Calculated properties

InGaTeO6 in P321 was studied in DFT-HSE06, where its atomic volume equals 11.3 Å³ per atom.
Within DFT-r2SCAN, Rb3Zn4As4I (1 1 1) in P4/mmm is found to have a surface energy of 0.33 J/m^2.
Within HSE06 with spin-orbit coupling where it matters, at 300 K, ZnGaON in R3m is found to have a conduction-band DOS effective mass from HSE06 of 0.22 m₀.
ordered In0.5Ga0.5N in I-42d (temperature: 300, bands: hse06, carriers: holes, doping: 19) was studied in AMSET without the carriers' screening of phonons (r2SCAN's bands fitted to HSE06's, with spin-orbit coupling), where its Fröhlich scattering rate for holes in the pristine material at 300 K equals 13.7 per ps and its S (AMSET, p = 10¹⁹ cm⁻³, T = 300 K) equals 365 μV/K.
Na5Sr2N in R-3m was studied in DFT-r2SCAN, where its atomic volume equals 35.2 Å³ per atom.
Within DFT-r2SCAN, MgAl3ON3 in Pmn2_1 is found to have a calculated E_g^dir of 3.83 eV.
K3Se3Cl in Amm2 was studied in r2SCAN+rVV10, where its volumetric mass density equals 2.95 g cm⁻³ and its atomization energy per atom equals 3.04 eV/atom.
Mg3Al2Si6O18 in Cccm was studied in DFT-r2SCAN, where its formation energy per atom equals -3.08 eV/atom.
Ga11Ti2V11O48 (gallium titanium vanadium oxide) in P1 was studied in DFT-r2SCAN, where its volumetric mass density equals 5.18 g cm⁻³.
Within DFT-PBEsol, NaCl-type scandium(II) oxide is found to have a resistivity ρ at 300 K of 23.3 uOhm cm.
LaIrAs (lanthanum iridium arsenide) in I4_1md was studied in DFT-r2SCAN, where its average interband ε_2 from 800 to 2500 nm equals 20.2, its mean absorption cross section per unit volume of a small sphere in water at wavelengths from 700 to 1350 nm equals 5.5 μm² per μm³ and its mean absorption cross section per unit volume of a small sphere in water at wavelengths from 400 to 700 nm equals 15.9 μm² per μm³.
Within HSEsol, Cd2ZnGaSi2As5Se in P1 is found to have an atomic volume of 23.1 Å³ per atom.
Within G0W0 from r2SCAN, Mg2InSbTe2 in P3m1 (start: r²SCAN, carriers: holes) (remark: or more) is found to have a hole mass m_h at the G_0W_0 level (max. over directions) of 50 m₀.
Experiment gives ZrO2 (P21/c) a smallest direct gap of 5.3 eV (monoclinic, electron energy loss spectroscopy). monoclinic ZrO2 in P21/c was studied in DFT-HSE06, where its calculated E_g^dir equals 5.26 eV.
Within r2SCAN+U, Ni2F5 in C2/c is found to have a net magnetic moment μ of 0.00 μ_B/atom.
intermetallic MnIr8 in I4/mmm was studied in DFT-r2SCAN, where its formation energy per atom equals -0.10 eV/atom.
ordered Mg0.5Cd0.5Sb2 in F222 (temperature: 300) was studied in r2SCAN+rVV10, where its lattice thermal conductivity κ_L in the c direction at 300 K from the phonon BTE with the r2SCAN functional equals 2.21 W/mK.
FeRh3O6 (iron rhodium oxide) in R3 was studied in PBEsol+U, on the structure from r2SCAN+U, of the electrons alone, at long wavelengths, where its index of refraction equals 4.186 and its optical birefringence equals 0.127.
Within HSE06+D3, ordered W0.25Mo0.75Se2 in P6_3/mmc is found to have a formation energy per atom of -0.73 eV/atom.
Ti2Nb2CN3 in R-3m was studied in DFT-r2SCAN, where its volumetric mass density equals 6.77 g cm⁻³, its energy relative to competing phases equals 57 meV/atom, its atomization energy per atom equals 6.94 eV/atom and its density of states at the Fermi energy equals 0.39 per eV per atom.
Ba2LaAg5Se6 (barium lanthanum silver selenide) in C2/m was studied in r2SCAN+rVV10, where its shear elastic modulus equals 21 GPa and its Young's modulus (Y) equals 55 GPa.
LiSi2As3 in Cmc21 was studied in DFT-r2SCAN, where its K_0 equals 56 GPa.
Y3TaO7 (yttrium tantalum oxide) in C222_1 (temperature: 300) was studied in DFT-HSE06, where its largest principal value of the lattice thermal conductivity tensor at 300 K (HSE06, phonon BTE) equals 4.01 W/mK, its Tr(κ_L)/3 of the isotope-pure crystal at 300 K from the phonon Boltzmann equation with HSE06 equals 3.02 W/mK, its four-phonon scattering fraction for heat-carrying phonons at 300 K (BTE, HSE06) equals 10.0 %, its MFP below which phonons contribute 50% of κ_lat at 300 K (HSE06, BTE) equals 26.4 nm, its a-axis lattice thermal conductivity at 300 K (BTE, HSE06) equals 2.61 W/mK and its lattice thermal conductivity κ_b at 300 K from HSE06 BTE calculations equals 2.44 W/mK.
Mg8Ti4O7N5 in C2/m was studied in DFT-r2SCAN, where its atomic volume equals 9.4 Å³ per atom.